Simulation summary

PBE0-D3(BJ) run on the gas-phase reaction La(NMe2)3 + H2O → La(NMe2)2(OH) + HNMe2 (remark: not checked against measurements) finished: reaction enthalpy at 298 K = -66.1 kJ/mol, reaction entropy at 298 K and 1 bar = 39 J/(mol K)
DFT-PBEsol run on RuAl [Pm-3m], under a constant hydrostatic tension of 2 GPa finished: lattice constant a = 2.986 Å; vs expt.: RuAl (Pm-3m) at ambient pressure: a = 2.992 Å (quoted from Fleischer et al.)
DFT-r2SCAN run on amorphous 5:1:3 indium-gallium-zinc oxide, Zn atom (bonded to 4 O; 3.94 Å from the defect) at an O vacancy holding one H (charge +1; as H on metal; the missing O was bonded to 2 In, 1 Ga and 1 Zn; nearest metals Ga at 2.0 Å, In at 2.3 Å, In at 2.5 Å, Zn at 2.5 Å and In at 3.4 Å) (remark: such values missed their lab check; a learned potential made the glass) finished: quadrupole coupling C_Q of ⁶⁷Zn = 23.2 MHz, field-gradient asymmetry η = 0.70
DFT-r2SCAN run on YNiGe [Pnma], r2SCAN structure, axes b < a < c finished: ballistic conductance per area (across the (111) plane) = 0.521 ×10¹⁵ S/m²
ωB97M-V/SMD//B3LYP-D4 run on first transition state in the aqueous oxidation of the Si-Si bond of SiH3-SiH3 (a cluster model of silicon) by H2O2, 3 further explicit waters, etchant at 1 mol/L, multistep oxidation; at this point: Si-O forms and 2 H transfers finished: Si-Si Wiberg bond order (bond to the leaving group) = 0.99, intrinsic atomic orbital charge on the central Si = 0.47 e, intrinsic atomic orbital charge on the leaving Si = 0.35 e, Si-O Wiberg bond order (forming bond) = 0.23
DFT (LDA) run on wurtzite Ga0.75Sc0.25N containing 4.17 at.% lanthanum relative to total cations, zero stress, single Ga34Sc12La2N48 SQS, homogeneous polarization switching via the nonpolar h-BN-like phase (remark: not checked against measurements) finished: switching barrier = 247.1 meV per formula unit, energy of the reversed state relative to the start, with the dopants left in place = 7.0 meV per formula unit, spontaneous polarization (half the charge switched along c) = 119.2 μC/cm²
DFT-r2SCAN run on amorphous 3:1:1 indium-gallium-zinc oxide, In atom (bonded to 6 O at 2.08 to 2.53 Å), defect-free, melt-quenched sample 4 (remark: such values missed their lab check, which had only other elements; a learned potential made the glass) finished: quadrupole coupling C_Q of ¹¹⁵In = -270 MHz, field-gradient asymmetry η = 0.45
scalar-relativistic Hartree-Fock run on pair of neutral S and Tc atoms in vacuum, lowest-energy electronic solution found, vs. two non-interacting atoms (remark: not checked against measurements) finished: interaction energy (1.2 Å apart) = 45.48 eV, interaction energy (1.3 Å apart) = 28.93 eV, interaction energy (1.4 Å apart) = 18.14 eV, interaction energy (1.5 Å apart) = 11.01 eV, interaction energy (1.6 Å apart) = 6.226 eV, interaction energy (1.8 Å apart) = 0.906 eV
non-spin-polarized r²SCAN+rVV10//rev-vdW-DF2 in VASP run on the reaction SiF3I* → SiF3* + I* on NbSi2(10-12) (remark: the same calculation in rev-vdW-DF2 missed its lab check; these minima needn't be the lowest) finished: forward barrier from the local minimum just before the transition state = 0.175 eV, reverse barrier from the local minimum just after the transition state = 1.431 eV
r²SCAN + SOC run on SnP3 [R-3m], r2SCAN-optimized geometry finished: product ρλ of resistivity and mean free path (constant mean free path, along a) = 33.9 ×10⁻¹⁶ Ω m², product ρλ of resistivity and mean free path (constant mean free path, along c) = 19.7 ×10⁻¹⁶ Ω m², product ρλ of resistivity and mean free path (constant mean free path, from the conductivity's mean over directions) = 27.3 ×10⁻¹⁶ Ω m²
B2GP-PLYP-D3(BJ)//ωB97X-D3(BJ) run on gaseous SeOF4, name: tetrafluorooxoselenium finished: adiabatic electron affinity = 3.74 eV
ωB97M-V/SMD//B3LYP-D4 with 12 explicit outer waters run on [B(C2H4NO2)(OH)2] in water, tetrahedral, singlet, ligand bound by 1 amine N and 1 carboxyl O; ligand, in any protonation state: glycinate finished: total intrinsic atomic orbital charge on the outer waters = -0.09 e
HSE06 on r²SCAN+rVV10 geometries run on free-standing HfO2 slab (parent phase: antipolar orthorhombic Pbca, orientation: (100), cation layers: 6), 3 adsorbed H2O per face per 26 Å² surface unit cell, indices based on a 10.0 × 5.2 × 5.0 Å unit cell (remark: not checked against measurements; some molecules are loosely bound and turn easily; sensitive to the arrangement of H) finished: magnitude of the difference between its faces' vacuum levels = 0.00 eV, change in ionisation energy from the bare film (from the bulk band edge, mean of both faces) = -0.02 eV
DFT-r2SCAN run on α-Ga2O3 [R-3c], In on Ga's site, neutral finished: distance from In to O (the 3 nearest O) = 2.06 Å, stretching force constant between In and O (the 3 nearest O) = 10.7 eV/Å², distance from In to O (the 4th to 6th nearest O) = 2.21 Å, stretching force constant between In and O (the 4th to 6th nearest O) = 4.3 eV/Å²
LAK on r²SCAN geometries run on amorphous 1:3:6 indium-gallium-zinc oxide, Ga atom (bonded to 4 O; 2.83 Å from the defect) at interstitial H (charge -1; as a hydroxyl; nearest metals Zn at 2.5 Å, Zn at 2.6 Å, Zn at 2.7 Å, Ga at 2.8 Å and Ga at 2.8 Å) (remark: such values missed their lab check; a learned potential made the glass; metals trap two of the electrons, and in HSE06 such forms are almost never as stable as charge +1) finished: quadrupole coupling C_Q of ⁷¹Ga = 11.4 MHz
DFT (LDA) run on SrTiO3 (perovskite, 4 f.u.) with 1 Zn-for-Ti and 2 Nb-for-Ti substitutions, lowest-energy config. found, stress = 0, SG P1, pseudocubic a ≤ b ≤ c (remark: not checked against measurements; omits the quantum motion that keeps real SrTiO3 non-polar; includes local shifts around the defects) finished: mean polar displacement of Ti along a = 0.012 Å, mean polar displacement of Ti along b = 0.063 Å, mean polar displacement of Ti along c = 0.039 Å